How well do first-principles methods describe C6H10O3 (P32)?

Lattice constant c. Calculations give 5.897 Å with r²SCAN+D3(BJ). Measurements give 5.995 Å (180 K, diffraction).

Volume. Calculations give 8.566 Å³/atom with HSE06+D3(BJ), 8.22 Å³/atom with optB88-vdW, 8.033 Å³/atom with SCAN+rVV10, 8.42 Å³/atom with r²SCAN+D4, 8.425 Å³/atom with PET-OMat-S+D3(BJ) (machine-learned potential) and 8.24 Å³/atom with r²SCAN+rVV10. Experiment gives 8.81 Å³/atom (180 K, diffraction).